{"formula": "L12 GeNi3", "sg": "Pm-3m", "experimental value": "C11 263 GPa (single crystal), C12 143 GPa (L12)", "xc": "r2SCAN", "density of states within about 0.2 eV of the Fermi energy [states/eV per atom]": 0.583, "mean carrier speed at the Fermi energy [10⁵ m/s]": 1.506, "arithmetic mean of the Voigt and Reuss shear moduli [GPa]": 96.18, "VRH Young's modulus [GPa]": 251.0, "C11 [GPa]": 309.5, "C12 [GPa]": 167.2}
{"formula": "YAu5Al2", "sg": "I4/mmm", "xc": "HSE06", "density of states within about 0.2 eV of the Fermi energy [states/eV per atom]": 0.326}
{"formula": "Al2C2CrMo3", "sg": "P3m1", "case": "shear strain of +4.5% between the [1-100] and [11-20] directions", "xc": "TPSS", "density of states within about 0.2 eV of the Fermi energy [states/eV per atom]": 0.667}
{"formula": "molybdenum diphosphide (MoP2)", "sg": "Cmc2_1", "case": "at 6 GPa", "xc": "HSE06", "density of states within about 0.2 eV of the Fermi energy [states/eV per atom]": 0.113}
{"formula": "PtSn4-type IrSn4", "case": "uniaxial strain ε = -1% along [001]", "xc": "vdW-DF2", "remark": "doubtful", "density of states within about 0.2 eV of the Fermi energy [states/eV per atom]": 0.382}
{"formula": "H6PbSr", "sg": "R-3", "xc": "PBEsol", "density of states within about 0.2 eV of the Fermi energy [states/eV per atom]": 0.071, "arithmetic mean of the Voigt and Reuss shear moduli [GPa]": 17.32, "VRH Young's modulus [GPa]": 43.00, "C11 [GPa]": 53.65, "C12 [GPa]": -0.19, "C13 [GPa]": 11.36}
{"formula": "Co2GaHf2Pt2Zn", "sg": "P-4m2", "case": "at 6 GPa", "xc": "LDA", "density of states within about 0.2 eV of the Fermi energy [states/eV per atom]": 0.590, "highest spin magnetic moment among all atomic sites [μ_B]": 0.000}
{"formula": "LaPb2PtSi", "sg": "I4mm", "case": "uniaxial strain ε = -1.2% along [110]", "xc": "LAK", "density of states within about 0.2 eV of the Fermi energy [states/eV per atom]": 0.274}
{"formula": "N5Y4Zr", "sg": "I4/m", "xc": "PBEsol", "density of states within about 0.2 eV of the Fermi energy [states/eV per atom]": 0.143, "arithmetic mean of the Voigt and Reuss shear moduli [GPa]": 140.8, "VRH Young's modulus [GPa]": 338.8, "C11 [GPa]": 387.1, "C12 [GPa]": 95.61, "C13 [GPa]": 87.20}
{"formula": "CdMn3O4", "sg": "Pmmm", "case": "keeping the Mg3CdO4 lattice", "xc": "r²SCAN+rVV10", "density of states within about 0.2 eV of the Fermi energy [states/eV per atom]": 0.122, "near-EF spin polarization [%]": 99.78, "highest spin magnetic moment among all atomic sites [μ_B]": 4.532}
{"formula": "Rh2ScTe2Yb", "sg": "P-4m2", "case": "(001) biaxial strain, ε∥ = +1%, ε⊥ = 0", "xc": "MS2", "density of states within about 0.2 eV of the Fermi energy [states/eV per atom]": 0.569}
{"formula": "B2 cobalt monosilicide", "xc": "r2SCAN", "density of states within about 0.2 eV of the Fermi energy [states/eV per atom]": 0.455, "mean carrier speed at the Fermi energy [10⁵ m/s]": 2.767, "near-EF spin polarization [%]": -61.29, "highest spin magnetic moment among all atomic sites [μ_B]": 0.975}